Within DFT (r2SCAN), rubidium hexachloroplumbate [Fm-3m, No. 225] is found to have an E_form of -1.57 eV per atom. As measured, it has a formation enthalpy of -1293 kJ/mol (single crystal, 298 K).

InAuTe2 [I-42m, No. 121] was studied in DFT (r2SCAN), where its volume equals 34.9 Å³ per atom.

Within WC, Au2Rb2Se3S [Amm2, No. 38] is found to have an electron effective mass m* of 0.68 m_e.

Within hybrid DFT (HSE06), Cd3Mg2STe4 [R3m, No. 160] (remark: without LO-TO splitting) is found to have a maximum zone-center phonon frequency (no LO-TO splitting) of 301 cm⁻¹.

Within DFT (r2SCAN), SnGe [F-43m] (+4.5% biaxial strain in the (001) plane, other dimensions held) is found to have an electronic DOS in a window of about ±0.2 eV centered on the Fermi energy of 0.050 states/eV per atom, an energy relative to the unstrained structure of 40.91 meV/atom and a half-trace of the in-plane stress tensor (compression negative) of 4.511 GPa.

Within DFT (r2SCAN), barium hexafluorostannate [R-3m, No. 166] is found to have an E_form of -3.37 eV per atom.

CdNaCs2F6 [Fm-3m, No. 225] (4 GPa) was studied in vdW-DF-C09, where its volume equals 15.9 Å³ per atom.

NbMnGa [I4mm] was studied in DFT (r2SCAN) (remark: doubtful: it relaxed to a cell whose proportions differ from the given one's by over 8%), where its E_form equals -0.14 eV per atom.

SnBaTe [P-6m2, No. 187] was studied in DFT (r2SCAN), where its electronic DOS in a window of about ±0.2 eV centered on the Fermi energy equals 0.602 states/eV per atom, its mean carrier speed at the Fermi energy equals 5.191 10⁵ m/s, its Drude plasma energy ħω_p averaged over directions equals 3.914 eV, its ωp (basal plane) equals 3.843 eV, its intraband plasma energy for polarisation parallel to the c axis equals 4.053 eV and its direction-averaged resistivity scaling figure of merit (ρ0λ) equals 20.07 10⁻¹⁶ Ω m².

WTaB [Cmcm, No. 63] was studied in PET-MAD-S 1.6 (machine-learned potential), where its Voigt–Reuss–Hill shear modulus equals 168.1 GPa, its VRH-averaged elastic modulus E equals 408.1 GPa, its Poisson's ratio (Voigt–Reuss–Hill average) equals 0.214, its longitudinal sound speed in the polycrystalline material equals 5.345 km s⁻¹, its transverse sound velocity vt of the polycrystalline aggregate equals 3.224 km s⁻¹ and its elastic-constant Debye temperature TD equals 453.0 K.

Within DFT (r2SCAN), GaZn2AgSe4 [I-42m, No. 121] is found to have an a-axis lattice constant of 5.824 Å, a lattice parameter c of 11.21 Å, a calculated density of 5.452 g/cm3 and a mean NN distance of 2.454 Å. Measurements on it find a = 5.724, c = 11.337 Å (polycrystal, powder X-ray diffraction).

Within DFT (r2SCAN), Sn5RhCa [P4/mmm, No. 123] is found to have an E_form of -0.34 eV per atom.

Ag3SiF7 [Cm, No. 8] was studied in HSE06+BSE, where its binding energy of the lowest Q = 0 exciton equals 1.459 eV and its lowest bright exciton energy equals 2.181 eV.

Within r2SCAN+D3(BJ), NaAgO2 [C2/c] is found to have a harmonic mean of the directional hole effective masses of 2.533 m_e.

MoCs2OF5 [I4mm, No. 107] was studied in PET-OMat-S (machine-learned potential), where its volume equals 22.9 Å³ per atom.

Within DFT (r2SCAN), Mn2Ge [P63/mmc, No. 194] (-0.5% biaxial strain parallel to (0001)) is found to have a net spin moment of 2.12 μB/atom.

Mg2Cd2Sn2Se5S [Cm] was studied in r2SCAN+D3(BJ)-ATM (remark: doubtful), where its electron effective mass m* equals 0.25 m_e.

ZnMg5O6 [P-3m1, No. 164] (+1.5% biaxial strain parallel to (0001)) was studied in MS-PBEl, where its calculated VBM–CBM gap equals 3.80 eV.

Within DFT (PBEsol), Ga2Ag2ScZr [C2/m, No. 12] is found to have a volume of 17.9 Å³ per atom.

Zn2BeMgSe4 [P3m1, No. 156] was studied in PBEsol+U, where its harmonic mean of the directional hole effective masses equals 0.414 m_e.

GaAl3N4 [C2/m] (-3% biaxial strain in the (001) plane, other dimensions held) was studied in HSE06+BSE, where its refractive index n at 589 nm with electron-hole interaction equals 2.364.

Within DFT (PBEsol), Ca2Ge2Te3Se [Pm, No. 6] is found to have an electron effective mass m* of 0.19 m_e.

Within PET-OMAD-S (machine-learned potential), MgGa2 [Fd-3m] is found to have a longitudinal sound speed in the polycrystalline material of 3.622 km s⁻¹, a transverse sound velocity vt of the polycrystalline aggregate of 1.427 km s⁻¹ and an elastic-constant Debye temperature TD of 181.6 K.

Within DFT (r2SCAN), PdHfSc2 [P4/mmm, No. 123] is found to have an electronic DOS in a window of about ±0.2 eV centered on the Fermi energy of 1.097 states/eV per atom, a mean carrier speed at the Fermi energy of 3.048 10⁵ m/s, a Drude plasma energy ħω_p averaged over directions of 4.331 eV, an ωp (basal plane) of 4.924 eV, an intraband plasma energy for polarisation parallel to the c axis of 2.792 eV and a direction-averaged resistivity scaling figure of merit (ρ0λ) of 9.586 10⁻¹⁶ Ω m².

Within hybrid DFT (HSE06), GeSc2STe3 [R3m, No. 160] is found to have a calculated VBM–CBM gap of 0.00 eV.

Within DFT (PBEsol), InAl3PAsSb2 [Cm, No. 8] is found to have an electron effective mass m* of 0.12 m_e.

Al3NAs2 [P3m1, No. 156] was studied in SG4, where its wavenumber of the lowest-lying optical phonon at the Brillouin zone centre (negative if imaginary) equals 40.78 cm⁻¹.

CaPdNiP2 [I-4m2] (+1.2% uniaxial strain along [001]) was studied in DFT (PBEsol), where its volume equals 15.2 Å³ per atom.

Within DFT (r2SCAN), Al2ScN3 [I-4m2, No. 119] (-0.75% uniaxial deformation along [100]) is found to have a calculated min. direct gap of 2.854 eV.

Within DFT (r2SCAN), YLiSe2 [R3m, No. 160] is found to have an E_form of -1.92 eV per atom.

Ga2Zr4CN [P-3m1, No. 164] was studied in PET-MAD-S 1.6 (machine-learned potential), where its wavenumber of the lowest-lying optical phonon at the Brillouin zone centre (negative if imaginary) equals 72.87 cm⁻¹.

In2Zn2LuY3 [P-4m2, No. 115] was studied in DFT (PBEsol), where its calculated VBM–CBM gap equals 0.00 eV.